* In4AsSb3 [C2/m], (010) surface, 10.4 Å film: r²SCAN+D3(BJ)-ATM theoretical E_gap 0.00 eV
* Co2AgAl2 [R3m]: WC density of states N(E) averaged over approximately E_F ± 0.4 eV 0.892 states/eV per atom, spin polarization near E_F -43.00 %, highest spin magnetic moment among all atomic sites 1.229 Bohr magnetons
* Zn6RuCa2 (0001) surface [P-3m1, trigonal], 17.4-Å-thick slab: r2SCAN average distance from each atom to its closest neighbor 2.652 angstrom, z_max − z_min of the slab's atomic positions 15.45 angstrom, minimum nearest-neighbour distance 2.473 angstrom
* Co3Si (001) surface [Cmcm, orthorhombic], 5.5-Å-thick slab: PBEsol+DMFT largest long-lived d-shell local moment in the paramagnetic state 1.512 Bohr magnetons, largest instantaneous d-electron local moment 1.826 Bohr magnetons, mass enhancement m*/m 3.166
* InTi3N [Cmmm, orthorhombic], S atom occupying a N lattice site, sublattice concentration 1/6: WC density of states N(E) averaged over approximately E_F ± 0.4 eV 0.710 states/eV per atom
* KTlO [C2/m], (010) surface, 3.6 Å film: r2SCAN surface energy γ 0.35 J m-2
* SbGaS2Te [Cc], I substituting for Te, 1 in 6: PBEsol unit-cell parameter a 10.55 angstrom, unit cell dimension b 9.070 angstrom, c 7.175 angstrom, mean shortest interatomic distance from the doping site 2.604 angstrom, relative variation of the volume per atom 4.770 %
* BaSi2 [P4332], (001) surface, 8.3 Å film: PBEsol electron work function 3.38 eV
* tetragonal yttrium orthoniobate (001) surface, 13.6-Å-thick slab: r²SCAN+D3(BJ) surface energy γ 1.21 J m-2
* Cr2As [P4/nmm], (001) surface, 18.7 Å film: LDA (remark: doubtful) magnetic moment 0.33 Bohr magnetons per atom
* CuPdSrAsSb (100) surface [P4/nmm, tetragonal], 9.0-Å-thick slab: r2SCAN electron work function 4.09 eV
* Ga8Ni6Mg [R-3, rhombohedral]: r2SCAN cell volume per atom 13.8 Å³/atom
* Nb5Ta7 [Cmmm, orthorhombic]: r2SCAN unit-cell parameter a 6.618 angstrom, unit cell dimension b 19.81 angstrom, c 3.304 angstrom
* Sn2TiO4 [P42/mbc], Cd substituting for Ti, 1 in 4: HSE06 (remark: doubtful: the moment doesn't fit the electron count, so bands are partly filled on this k-mesh) theoretical largest gap near E_F 0.875 eV, theoretical HOMO-LUMO energy gap ΔE_HL 0.000 eV, total spin magnetic moment of the cell 1.499 Bohr magnetons, highest spin magnetic moment among all atomic sites 0.170 Bohr magnetons [measured: undoped Sn2TiO4 (P42/mbc): band gap = 1.5 eV (powder, surface photovoltage spectroscopy)]
* Sc4Sn2N [I4/mmm]: r2SCAN density of states N(E) averaged over approximately E_F ± 0.4 eV 0.647 states/eV per atom
* AgAuZr2 (100) surface [I4/mmm, tetragonal], 8.5-Å-thick slab: r²SCAN+SOC (remark: doubtful) density of states N(E) averaged over approximately E_F ± 0.2 eV 1.223 states/eV per atom
* ordered AlP0.5Sb0.5 (110) surface [I-42d, tetragonal], 8.2-Å-thick slab: r²SCAN+D3(BJ) surface energy γ 0.93 J m-2
* PtCaP [P-6m2, hexagonal], Ag atom occupying a Pt lattice site, 25% Ag doping: r2SCAN unit-cell parameter a 4.094 angstrom, c 4.184 angstrom, mean dopant-site bond length (CN = 3) 2.461 angstrom, relative variation of the volume per atom 1.505 %
* Zn5AuNi6 [P2/m, monoclinic], neutral vacancy on the Zn sublattice (next to 2 Au, 8 Ni and 2 Zn), calculated in a cell of 24 atoms: HISS density of states N(E) averaged over approximately E_F ± 0.4 eV 0.258 states/eV per atom
* Ag2ScSb [P4/mmm, tetragonal], Nb atom occupying a Sc lattice site, sublattice concentration 1/8: r²SCAN-L density of states N(E) averaged over approximately E_F ± 0.4 eV 0.356 states/eV per atom
* Sn3TiS8 [P3m1, trigonal], neutral vacancy on the S sublattice (site 1 of 8), 48-atom supercell, referenced to the pure elements: LDA (remark: doubtful: it includes the strain energy of another functional's geometry) defect formation enthalpy ΔH_f 2.05 eV
* ordered HfTaS0.5Se3.5 [P3m1, trigonal], Nb atom occupying a Ta lattice site (next to 3 S and 3 Se), sublattice concentration 1/6: r²SCAN+D3(BJ) unit-cell parameter a 3.609 angstrom, c 24.68 angstrom, mean dopant-site bond length (CN = 6) 2.589 angstrom, relative variation of the volume per atom 0.008 %
* Ir3Sc5 [P-1, triclinic], Hf atom occupying a Sc lattice site (site 2 of 3), sublattice concentration 1/20: HSE06 substitution energy 0.21 eV
* LaRuIrGa2 [I-4m2], (100) surface, 4.4 Å film: PBEsol density of states N(E) averaged over approximately E_F ± 0.2 eV 0.750 states/eV per atom